According to HSE06, the (100) surface of Hf4TiN5 in I4/m (7.0 Å film) has a calculated band gap of 0.00 eV. According to LDA, the (11-20) surface of MgCdZn2Te4 in R3m (11.0 Å film) has a calculated band gap of 1.71 eV. At the HISS+SOC level, the (001) surface of Sr8N4O in F-43m (5.4 Å film) shows a calculated band gap of 0.00 eV. At the HSE06 level, a (010) slab of monoclinic Cd5SSeTe3 in Cm (6.7 Å thick) shows a calculated band gap of 2.33 eV. According to HSE06, a (010) slab of orthorhombic RhCu5Al6 in Cmmm (6.3 Å thick) has a calculated band gap of 0.00 eV. At the HSE12 level, a (010) slab of monoclinic Sr5CaO6 in C2/m (16.1 Å thick) shows a calculated band gap of 3.13 eV. At the HSE06 level, a (110) slab of tetragonal Fe3Co2Ni3 in P4mm (3.4 Å thick) shows a calculated band gap of 0.00 eV. According to HSE06, a (100) slab of orthorhombic Pd3S in Cmcm (7.3 Å thick) has a calculated band gap of 0.00 eV. At the HSE06 level, a film, in (110) orientation, of Pt4Pd5Zn4 (thickness: approx. 14 Å, indexing: ordered cell, substitution: Ni for outermost Pt) shows a calculated band gap of 0.00 eV. At the M06-HF level, Sc2SbAsO8 in P-1 shows a calculated band gap of 11.70 eV. At the r2SCAN+SOC level, tetragonal ScZr2Zn3 in P4/mmm shows a calculated band gap of 0.00 eV. At the HSEsol level, a (0001) slab of hexagonal HfGe2 in P6_222 (21.0 Å thick) shows a calculated band gap of 0.00 eV. In experiments on bulk HfGe2 (Cmcm), the band gap is 0 eV (a metal, no gap). At the HSE06 level, a (110) slab of tetragonal Y5Pd4In in P4/mmm (7.4 Å thick) shows a calculated band gap of 0.00 eV. At the PBEsol level, a (100) slab of tetragonal Cd4SnSe5 in I4/mmm (6.0 Å thick) shows a calculated band gap of 0.00 eV. At the PBEsol level, the (010) surface of SrPt2In2 in C2/m (8.8 Å film) shows a calculated band gap of 0.00 eV. At the r²SCAN level, a (100) slab of tetragonal Co3Ag2Cu2 in I4mm (5.3 Å thick) shows a calculated band gap of 0.00 eV. At the PBEsol+DMFT level, the (110) surface of YPdNiIn in F-43m (9.3 Å film) shows a calculated band gap of 0.00 eV. According to HSE06, a (110) slab of tetragonal IrRh4 in I4/m (4.2 Å thick) has a calculated band gap of 0.00 eV. At the HSE12s level, a (100) slab of orthorhombic Bi3InSe6 in Cmc2_1 (11.5 Å thick) shows a calculated band gap of 2.05 eV. In experiments on Bi1.5In0.5Se3 (alloy, R-3m), the band gap is 0.6 eV (film, optical). According to r²SCAN, HgZn2S3 in Fdd2 has a calculated band gap of 1.46 eV. According to B3LYP, monoclinic YbOCl in C2/m (remark: 4f levels left out) has a calculated band gap of 6.39 eV. According to PBEsol, a (100) slab of orthorhombic CuMoO4 in Cmcm (8.4 Å thick) has a calculated band gap of 0.00 eV. At the r²SCAN level, a film, in (0001) orientation, of Ag4Cu (~11 Å slab cut parallel to the {111} planes of the cubic parent structure) shows a calculated band gap of 0.00 eV. At the HSE06 level, orthorhombic AuInSe2 in Fmm2 shows a calculated band gap of 2.53 eV. At the HISS level, orthorhombic Y2GaTe in Cmcm shows a calculated band gap of 0.00 eV. According to SCAN+rVV10, monoclinic NbWS4 in P2/m has a calculated band gap of 0.00 eV. According to rev-vdW-DF2, orthorhombic Mg8AuAl2 in Immm has a calculated band gap of 0.00 eV. According to HSE06, a (100) slab of orthorhombic ordered Mg0.5Hg0.5Se in Pna2_1 (3.7 Å thick) has a calculated band gap of 2.65 eV. According to HSE06, triclinic ordered Ta1.5Nb1.5B4 in P-1 has a calculated band gap of 0.00 eV. According to HSE06, the (11-20) surface of MgLaPd4In2 in R-3m (9.1 Å film) has a calculated band gap of 0.00 eV. At the HSE06 level, a (110) slab of monoclinic Cu2In2Sb in C2/m (10.5 Å thick) shows a calculated band gap of 0.00 eV. According to PBEsol, a (11-20) slab of rhombohedral PtNiO2 in R-3m (7.1 Å thick) (remark: not the ground state) has a calculated band gap of 0.00 eV.